DFT results

formula & symmetry & system & functional & result & expt. \\
\hline
Sc$_2$InAlN$_4$ & P2/m, monoclinic & - & PBE & lattice constant a 5.405 Å; lattice constant b 3.188 Å; lattice constant c 5.519 Å; density 5.332 g/cm³; mean distance to the nearest neighbour 2.196 Å; β of the conventional cell 109.5 ° & - \\
cubic SrF2 & Fm-3m & -1% biaxial strain in the (110) plane & HSE06@PBE & calculated band gap 9.1 eV & - \\
Ba2TaSnO6 & P4/mmm & - & PBE & volume 15 Å³/atom & - \\
ZrHfSiO$_6$ & P2, monoclinic & - & PET-MAD-S 1.6 (machine-learned potential) & volume 21 Å³/atom & - \\
rock-salt RbCl & Fm$\bar{3}$m, cubic & under biaxial strain of -3% in the (001) plane & PBE & volume 36 Å³/atom & unstrained RbCl (Fm-3m): volume = 35.60 Å³/atom (diffraction) \\
TaNb$_2$Ni$_3$ & Pmma, orthorhombic & - & PBE & volume 14 Å³/atom & - \\
TiSi$_3$O$_8$ & I$\bar{4}$2d, tetragonal & I212121 site ordering & PBEsol & energy relative to the P-4m2 order -12.74 meV/atom & - \\
PbSiBiSb & R3m, rhombohedral & - & LAK & density of states within about 0.2 eV of the Fermi level 0.325 states/eV per atom; mean Fermi velocity 10.14 10⁵ m/s & - \\
Li$_3$Ca$_3$CdPb & R$\bar{3}$m, rhombohedral & - & MACE-MPA-0 (machine-learned potential) & bulk modulus 22 GPa & - \\
Ga3PAs2 & I-4m2 & - & LDA & hole mass (harmonic mean over directions) 0.115 m_e; shear modulus (Hill average) 49.18 GPa; Young's modulus (Hill average) 122.1 GPa; elastic constant C11 153.1 GPa; elastic constant C12 27.53 GPa & - \\
C & - & sheet, +1.2% in-plane biaxial strain & PBEsol & energy relative to the unstrained cell 9.358 meV/atom; mean in-plane stress, positive in tension 4.810 N/m & - \\
PdPtCu$_6$ & Fm$\bar{3}$m, cubic & - & r2SCAN & volume 12 Å³/atom & - \\